Calculated properties

r2SCAN+rVV10 gives Ir6Sr2NaRbSi6 in P4mm, #99 a magnetic moment of 0.00 μB/atom. DFT (LDA) gives Al5Nb2Zr2Mg in R-3m, #166 (compare: mixture) a volume in LDA of 17.01 Å³ per atom and a formation energy in LDA of -0.360 eV per atom. r2SCAN+rVV10 gives PtRhSbTe3 in P21 a volume of 23.1 Å³/atom. DFT-PBEsol gives Fe2CeP2 in I4/mmm, #139 a magnetic moment of 0.00 μB/atom. DFT-r2SCAN gives Be2Mo in P6_3/mmc, #194 a bulk modulus of 206 GPa. DFT-r2SCAN predicts that Ga2SbAsSe2 in Pbam, #55 has a volume of 27.4 Å³/atom. DFT-r2SCAN gives Pr4Sc3Ni3 in P63mc a formation energy of -0.11 eV/atom. DFT-r2SCAN predicts that RhAl3O6 in R3, #146 has a magnetic moment of 0.00 μB/atom. r2SCAN+rVV10 gives Ta6Sr5O20 in P-1, #2 a bulk modulus of 136 GPa. DFT-r2SCAN predicts that Zn9Ir15Co8 in P3m1, #156 has a formation energy of -0.09 eV/atom. DFT-r2SCAN gives bismuth tungsten oxide in Aea2, #41 a formation energy of -1.84 eV/atom. As measured, Bi2WO6 (Pca21) has a formation enthalpy of -1441 kJ/mol (oxide-melt solution calorimetry). DFT-r2SCAN predicts that Ru2ReScSi4 in P-1, #2 has a formation energy of -0.63 eV/atom.